{"formula": "Ba2CsPI2", "sg": "P-6m2, #187", "case": "on the lattice of CsBa2PBr2", "xc": "RPBE", "calculated band gap [eV]": 1.13}
{"formula": "GeS", "sg": "P63mc, #186", "xc": "LDA", "volume [Å³/atom]": 23.3, "expt.": "GeS (Pnma): volume = 20.54 Å³/atom (diffraction)"}
{"formula": "PbSn2Si", "sg": "P-4m2, #115", "xc": "PW91", "formation energy [eV/atom]": 0.22}
{"formula": "GeSi2O6", "sg": "C2, #5", "case": "+1.2% uniaxial strain along [001]", "xc": "rigid-ion Morse (force field)", "energy relative to the unstrained cell [meV/atom]": 0.442, "uniaxial stress, positive in tension [GPa]": 0.882}
{"formula": "Sn3HfO8", "sg": "Pmmm, #47", "case": "at 3 GPa", "xc": "PET-OMAD-S+D3(BJ) (machine-learned potential)", "volume [Å³/atom]": 10.6}
{"formula": "Cu2Ir", "sg": "I4/mmm, #139", "case": "-1% biaxial strain in the (110) plane", "xc": "LDA", "volume [Å³/atom]": 11.9}
{"formula": "PbZnPSb", "sg": "Pmm2, #25", "xc": "PBE", "mean Fermi velocity [10⁵ m/s]": 4.279}
{"formula": "Al3PAs2", "sg": "P3m1, #156", "case": "+2.4% biaxial strain in the (0001) plane", "xc": "HSE06", "calculated band gap [eV]": 2.08}
{"formula": "Pt", "sg": "Fm-3m", "xc": "PBE", "volume [Å³/atom]": 15.6, "expt.": "volume = 15.09 Å³/atom (diffraction)"}
{"formula": "AlSc3N4", "sg": "Cm, #8", "xc": "PBEsol", "remark": "doubtful: it relaxed to a cell whose proportions differ from the given one's by over 8%", "volume [Å³/atom]": 12.4}
{"formula": "MoSnSe4", "sg": "P-6m2, #187", "xc": "LAK", "calculated band gap [eV]": 0.00}
{"formula": "CdCO3", "sg": "R-3c, #167", "case": "on the lattice of MgCO3", "xc": "LDA", "lowest optical phonon at the zone centre (negative if imaginary) [cm⁻¹]": -156.1}